DFT results

PBEsol predicts that wurtzite CdSe (remark: without LO-TO splitting) has a highest zone-center phonon frequency of 186 cm⁻¹.
PBE gives Co1 Cu1 V6 (space group P$\bar{6}$m2, hexagonal) a lattice constant a of 5.202 Å, a lattice constant c of 4.446 Å, a density of 6.823 g/cm³ and a mean distance to the nearest neighbour of 2.576 Å.
PBE0@PBE predicts that a sheet of Mo1 S1 Se1 (strained +2% along both in-plane axes) (remark: doubtful) has an electron affinity of 3.24 eV.
PBEsol gives La2 O7 Ti1 Zr1 (space group Cmc2$_{1}$, orthorhombic) (under uniaxial strain of -2% in the [100] direction) a volume of 13.5 Å³ per atom.
PW91 predicts that Al2 B2 S7 Sr1 (space group R32, rhombohedral) has a computed band gap of 2.42 eV.
PBE predicts that Hf2 O8 Ti1 W1 (space group C2/m, monoclinic) (-0.8% (010) biaxial strain) (remark: doubtful) has a density of states within about 0.4 eV of the Fermi level of 0.545 states/eV per atom.
PBE predicts that Fe3 Ni3 P2 (space group C2, monoclinic) has a largest spin moment on one atom of 2.330 μB.
PBE gives F2 H2 Mg1 Zn1 (space group Cmmm, orthorhombic) (remark: doubtful: it includes the strain energy of another functional's geometry) a formation energy of -1.45 eV per atom.
PBEsol gives Hf1 O8 Ti3 (space group C2/m, monoclinic) (+3% [010] uniaxial strain, lateral dimensions fixed) a hole mass (harmonic mean over directions) of 2.127 m_e, an energy relative to the unstrained cell of 13.60 meV/atom and a uniaxial stress, positive in tension of 13.48 GPa.
r2SCAN predicts that C2 Nb1 Ta1 (space group P$\bar{6}$m2, hexagonal) (under 10 GPa pressure) has a density of states within about 0.2 eV of the Fermi level of 0.408 states/eV per atom and a mean Fermi velocity of 6.431 10⁵ m/s.
Experimentally, CoSi2 (Fm-3m) has a bulk modulus of 158 GPa (298 K, 660 Å film on Si(100), from fitted C11 and C12, Brillouin scattering). GFN1-xTB (tight binding) predicts that fluorite-type CoSi2 (space group Fm-3m) has a bulk modulus of 173 GPa.
SCAN predicts that Bi2 Ga1 In1 O6 (space group P$\bar{6}$m2, hexagonal) (under 1.5 GPa pressure) has a computed smallest direct gap of 2.199 eV.
revPBE+D3(BJ) predicts that CsPbCl2Br (space group P4/mmm) has a mean electron effective mass of 0.25 electron masses.
PBE+D3(BJ) gives ZrPCl (space group P3m1) (-1.6% biaxial strain in the (0001) plane) an energy relative to the unstrained cell of 4.917 meV/atom and a mean in-plane stress, positive in tension of -2.107 GPa.
SevenNet-0 (machine-learned potential) predicts that HfMoO4 (space group P21/c) has a volume of 12.5 Å³ per atom.
SevenNet-l3i5 (machine-learned potential) gives Al2 O6 Sc1 Y1 (space group Imm2, orthorhombic) a formation energy of -3.23 eV per atom.
r2SCAN gives Ge7 Pb5 (space group C2, monoclinic) a density of states within about 0.4 eV of the Fermi level of 0.414 states/eV per atom.
In the lab, unstrained Ag2 K1 P1 S4 (I-42m) shows a volume of 22.56 Å³/atom (diffraction). PET-MAD-S 1.6 (machine-learned potential) gives Ag2 K1 P1 S4 (space group I$\bar{4}$2m, tetragonal) (+2% (100) biaxial strain) a volume of 23.1 Å³ per atom.
revPBE gives In2Sc4AlN7 (space group Imm2) (remark: doubtful: it includes the strain energy of another functional's geometry) a formation energy of -0.95 eV per atom.
PBE+D3(BJ) gives Hf1 S2 Se2 Sn1 (space group P3m1, trigonal) a lowest optical phonon at the zone centre (negative if imaginary) of 23.95 cm⁻¹.
PBEsol predicts that Al2 As1 Sb1 (space group P$\bar{4}$m2, tetragonal) (+2% (001) biaxial strain) has a strain normal to the (001) plane of -2.066 %.
MACE-MPA-0 (machine-learned potential) gives Co8 Nb1 Ta3 (space group P3m1, trigonal) a volume of 12.8 Å³ per atom.
PBEsol gives Al1 Ga1 Ni6 (space group P4/mmm, tetragonal) (-3% (001) biaxial strain) a net magnetic moment of 0.13 μB per atom.
MACE-MPA-0 (machine-learned potential) gives Hf2 In1 Li1 O6 (space group Pmm2, orthorhombic) a volume of 14.6 Å³ per atom.